Computed values

compound & space group & system & theory & result & lab value \\
\hline
Ga2PSb & #12 & - & DFT (LDA) & DOS within ~0.2 eV of E_F 0.408 states/eV per atom; average v_F 9.676 10⁵ m/s & - \\
Cd3Ni2 & #164 & - & DFT (PBEsol) & DOS within ~0.2 eV of E_F 0.578 states/eV per atom; modulus of rigidity (Hill average) 26.56 GPa; isotropic Young's modulus in the Voigt–Reuss–Hill (VRH) scheme 73.32 GPa; elastic stiffness coefficient c11 137.8 GPa; elastic stiffness coefficient c12 98.53 GPa; elastic stiffness coefficient c13 65.07 GPa & - \\
Cu2NiCa & #160 & - & LDA (VWN) & DOS within ~0.2 eV of E_F 0.453 states/eV per atom; average v_F 5.564 10⁵ m/s & - \\
AgTi5 & #65 & - & r2SCAN+rVV10 & DOS within ~0.2 eV of E_F 1.396 states/eV per atom & - \\
orthorhombic MoB & - & (010)-plane biaxial strain: -0.5% & WC & DOS within ~0.2 eV of E_F 0.456 states/eV per atom; average v_F 5.858 10⁵ m/s & - \\
RuPdGa2 & P4/mmm & - & MS1 & DOS within ~0.2 eV of E_F 0.308 states/eV per atom & - \\
SiGe4C & #119 & P = 3 GPa & DFT (LDA) & DOS within ~0.2 eV of E_F 0.034 states/eV per atom & - \\
MoVIr2 & P4/mmm & on the lattice of NbVIr2 & SCAN & DOS within ~0.2 eV of E_F 0.812 states/eV per atom; average v_F 4.446 10⁵ m/s & - \\
Cu2Ni3Y & #191 & under biaxial strain of +1.5% in the (0001) plane, other dimensions fixed & vdW-DF3-opt2 & DOS within ~0.2 eV of E_F 0.705 states/eV per atom; strain energy 5.030 meV per atom; mean in-plane stress σ_∥ (positive = tensile) 4.698 GPa & - \\
LiNi4Sb & #12 & - & DFT (LDA) & DOS within ~0.2 eV of E_F 0.784 states/eV per atom & - \\
CoIrGeSi & #31 & keeping the IrPdGeSi lattice & BEEF-vdW & DOS within ~0.2 eV of E_F 0.808 states/eV per atom & - \\
InPd2 & #227 & keeping the Ni2In lattice & DFT (r2SCAN) & DOS within ~0.2 eV of E_F 0.564 states/eV per atom & - \\
MgC2 & #191 & keeping the MgB2 lattice & WC & DOS within ~0.2 eV of E_F 0.428 states/eV per atom; average v_F 7.529 10⁵ m/s & - \\
epsilon-Fe & - & - & vdW-DF-cx & DOS within ~0.2 eV of E_F 1.215 states/eV per atom; average v_F 3.733 10⁵ m/s & - \\
ZnPbAsSb & Cc & on the lattice of ZnSnAsSb & BEEF-vdW & DOS within ~0.2 eV of E_F 0.078 states/eV per atom & - \\
Cr2LaSi2C & #123 & -0.5% uniaxial strain parallel to [001] & rMS-RPBEl & DOS within ~0.2 eV of E_F 0.548 states/eV per atom; strain energy 0.302 meV per atom; uniaxial tensile stress (negative in compression) -1.392 GPa & - \\
OsSc2Zn3 & #123 & keeping the Mg3Sc2Os lattice & r2SCAN+SOC & DOS within ~0.2 eV of E_F 0.394 states/eV per atom & - \\
NiTaHfSi3 & #38 & - & vdW-DF3-opt2 & DOS within ~0.2 eV of E_F 0.497 states/eV per atom & - \\
InAlCd4Sr2Si2 & #5 & P = 0.5 GPa & DFT (LDA) & DOS within ~0.2 eV of E_F 0.232 states/eV per atom & - \\
antiperovskite Co4N & - & (001)-plane biaxial strain: +0.8% & r2SCAN+rVV10 & DOS within ~0.2 eV of E_F 0.967 states/eV per atom; spin polarisation in the vicinity of the Fermi level -79.62 %; maximum spin magnetic moment on a single atom 2.103 μB; strain energy 1.877 meV per atom; mean in-plane stress σ_∥ (positive = tensile) 3.749 GPa & Co4N (Pm-3m): ordered moment = 1.43 μB (film, for Co, 300 K, XMCD) \\
AlCaSr2 & #99 & - & hybrid DFT (HSE06) & DOS within ~0.2 eV of E_F 0.759 states/eV per atom; average v_F 4.073 10⁵ m/s; modulus of rigidity (Hill average) 13.16 GPa; isotropic Young's modulus in the Voigt–Reuss–Hill (VRH) scheme 32.22 GPa; elastic stiffness coefficient c11 36.13 GPa; elastic stiffness coefficient c12 10.24 GPa & - \\
Zr4PdZn & P4/mmm & - & HISS & DOS within ~0.2 eV of E_F 0.494 states/eV per atom & - \\
NiPtCo4 & #191 & - & DFT (PBEsol) & DOS within ~0.2 eV of E_F 1.080 states/eV per atom; spin polarisation in the vicinity of the Fermi level -74.12 %; modulus of rigidity (Hill average) 86.97 GPa; isotropic Young's modulus in the Voigt–Reuss–Hill (VRH) scheme 232.7 GPa; elastic stiffness coefficient c11 421.4 GPa; elastic stiffness coefficient c12 164.2 GPa & - \\
GaAl3N3As & Cm & at 6 GPa & MVS & DOS within ~0.2 eV of E_F 0.043 states/eV per atom & - \\
Ta3W2 & I4/mmm & - & DFT (r2SCAN) & DOS within ~0.2 eV of E_F 0.851 states/eV per atom & - \\
VTi3C2Ge2 & #156 & - & r2SCAN+rVV10 & DOS within ~0.2 eV of E_F 0.557 states/eV per atom & - \\
CuRuHf2 & #225 & -0.8% uniaxial strain parallel to [110] & DFT (PBEsol) & DOS within ~0.2 eV of E_F 0.731 states/eV per atom; average v_F 3.806 10⁵ m/s; strain energy 0.441 meV per atom; uniaxial tensile stress (negative in compression) -1.078 GPa & - \\
B1 NbC & - & applied [110]–[001] shear of +3.6% & DFT (r2SCAN) & DOS within ~0.2 eV of E_F 0.354 states/eV per atom; average v_F 8.306 10⁵ m/s; strain energy 8.026 meV per atom; shear component of the stress tensor 6.485 GPa & - \\
Hf3N & #182 & - & DFT (LDA) & DOS within ~0.2 eV of E_F 0.470 states/eV per atom & - \\
AuSr2Si & #38 & - & vdW-DF3-opt1 & DOS within ~0.2 eV of E_F 0.567 states/eV per atom; average v_F 3.558 10⁵ m/s & - \\
Ir5RhSi4 & C2/m & +3.6% biaxial strain in the (001) plane & hybrid DFT (HSE06) & DOS within ~0.2 eV of E_F 0.187 states/eV per atom; strain energy 58.19 meV per atom; mean in-plane stress σ_∥ (positive = tensile) 17.41 GPa & - \\
Ga3La2Ca & #123 & -2.4% uniaxial strain parallel to [001] & BEEF-vdW & DOS within ~0.2 eV of E_F 0.737 states/eV per atom; strain energy 1.481 meV per atom; uniaxial tensile stress (negative in compression) -0.952 GPa & - \\